Calculated properties

optB88-vdW gives a neutral Al-on-As antisite (next to 4 In) in In2GaAl2As5 [Cm] (30-atom cell, from the pure elements) (remark: doubtful: it includes the strain energy of another functional's geometry) an energy of formation of 1.93 eV.

PBE gives Ag3In2BiO6 [C2/m] a hole effective mass (harmonic mean over directions) of 1.560 m_e, a Voigt–Reuss–Hill shear modulus of 27.22 GPa, a Young's modulus (Voigt–Reuss–Hill average) of 74.87 GPa, an ω_max(Γ) of the simulation cell of 545.6 cm⁻¹, a ΔE_mix vs. R-3m AgInO2 and R-3m AgBiO2 of -6.996 meV atom⁻¹ and a Hill-averaged Poisson ratio of 0.375.

In the lab, bulk PbS (rocksalt, Fm-3m) shows a smallest direct gap of 0.41 eV (300 K). HSE06 predicts that the (110) surface of galena (PbS) [Fm-3m] (10.6 Å film) has a calculated smallest direct gap of 0.519 eV.

MACE-MPA-0+D3(BJ) (machine-learned potential) predicts that a Cl atom occupying an O lattice site (ClO) in mercuric oxide [P3_221] ((0001)-oriented, in-plane biaxial strain of -0.75%, 1 of 12 sites doped) has a ΔE_sub of 0.63 eV.

PBEsol gives YSc3In2P3N3 [C2/m] a mean atomic volume of 17.3 Å³/atom.

As measured, SnTe (Fm-3m) has a formation enthalpy of -59.4 kJ/mol. PBEsol gives rock-salt tin telluride [Fm-3m] a formation energy per atom of -0.28 eV atom⁻¹.

HSE06@PBE predicts that a (11-20) slab of MgZnSe2 (≈10-Å-thick layer) has an ionization potential of 6.61 eV.

PBEsol gives P substituting for O in Cr2O3 [R-3c] (1 in 24) a net spin magnetic moment per cell of 1 Bohr magnetons and a highest spin magnetic moment among all atomic sites of 2.184 Bohr magnetons.

PBE predicts that a Zr atom occupying a Ti lattice site (ZrTi) in Ti2CN [R-3m] (25% Zr doping) has a N(E) within ~0.4 eV of EF of 0.310 states/eV per atom.

PBEsol+D3 gives F substituting for O (6-fold site) in BaPbSn2O6 [Amm2] (16.7% F) a calculated occupied-unoccupied gap of 0.000 eV.

revPBE+D3(BJ) predicts that a 2D sheet of gallium(II) sulfide [R-3m] (number of layers: 1) has an electron affinity (EA) of 3.57 eV.

PBE gives the (100) surface of orthorhombic NiGe [Pnma] (10.6 Å film) (remark: doubtful: it includes the strain energy of another functional's geometry) a surface energy σ of 1.66 J/m2.

PBE+D4 gives the (11-20) surface of InGaNSb [P3m1] (3.9 Å film) a surface energy σ of 0.41 J/m2.

rVV10 gives a neutral W antisite on the Se site (WSe) (next to 3 W) in TaWS2Se2 [P3m1] (24-atom cell, μi = μi(pure element)) an energy of formation of 5.02 eV.

PBEsol predicts that In2GaAl2P5 [R3m] has a mean atomic volume of 22.3 Å³/atom.

r²SCAN+rVV10 gives HfZr7C6N2 [C2/m] (remark: doubtful: it includes the strain energy of another functional's geometry) a ΔE_mix vs. C2/m HfZr7N8 and C2/m HfZr7C8 of -51.40 meV atom⁻¹.

LDA gives the Mn2SiGe (100) surface [P2_1] (13.8 Å slab) a workfunction of 4.58 eV.

PBE+D3(BJ) predicts that a 2D sheet of Al2SeS [P-3m1] (layer count 2) has a mean nearest-neighbor separation of 2.383 Å, a distance between the outermost atomic planes of 12.90 Å and an average interlayer spacing of 8.172 Å.

As measured, CaSe (Fm-3m) has an electron affinity of 2.32 eV (temperature dependence of conductivity and thermionic emission). rVV10 gives the rock-salt calcium selenide (110) surface [Fm-3m] (12.5 Å slab) an electron affinity (EA) of 2.74 eV.

PBE predicts that InGaO3 [R-3] has a formation energy per atom of -1.65 eV atom⁻¹.

AM05 predicts that Cd2NF [R-3m] has a Debye temperature (elastic) of 288.8 K.

PBEsol predicts that the Fe3Ni2 (110) surface [C2/m] (7.5 Å slab) has a magnetization M of 1.89 μB per atom.

PBE gives a (10-10) slab of dititanium oxide (≈10 Å thick, Ti → Ag substitution at the outermost Ti sites) a workfunction of 3.61 eV.

LDA gives As substituting for Sn (next to 4 Au and 2 Cu) in Au2CuSn3 [Cmc21] (8.33% As) a length of lattice vector a of 4.197 Å, a b-axis lattice constant of 22.06 Å, a unit-cell parameter c of 5.290 Å, a mean dopant-site bond length (CN = 6) of 2.724 Å and a relative change in volume per atom of -1.016 %.

LDA predicts that TiMoCo [Ima2] has a N(E) within ~0.2 eV of EF of 1.042 states/eV per atom.

revPBE gives Si2CGe [R3m] (remark: doubtful: it includes the strain energy of another functional's geometry) a formation energy per atom of 0.39 eV atom⁻¹.

LDA predicts that the W2Mo (001) surface [Fmmm] (6.7 Å slab) has a workfunction of 4.88 eV.

PBEsol gives ReW2O9 [P-3m1] a N(E) within ~0.4 eV of EF of 0.135 states/eV per atom and a ΔE_mix vs. Pm-3m ReO3 and Pm-3m WO3 of -3.208 meV atom⁻¹.

PBE predicts that a substitutional B dopant (BC) in a sheet of carbon (1 in every 54 substituted) has a length of lattice vector a of 2.474 Å, a distance between the outermost atomic planes of 0.000 Å, a mean dopant-site bond length (CN = 3) of 1.490 Å and a relative change in area per atom of 0.563 %.

PBEsol predicts that H substituting for O (4-fold site) in NaLiNb2O6 [R3] (1 in 24) has a ΔE_sub of 4.46 eV.

PBE gives the ζ′-Ag2Ga (10-10) surface (6.8 Å slab) a mean nearest-neighbor separation of 2.769 Å, a z_max − z_min of the slab's atomic positions of 4.842 Å and a closest atom–atom distance of 2.739 Å.

r²SCAN+D3(BJ) predicts that the beta′-AgCd (110) surface (7.0 Å slab) has a workfunction of 4.34 eV.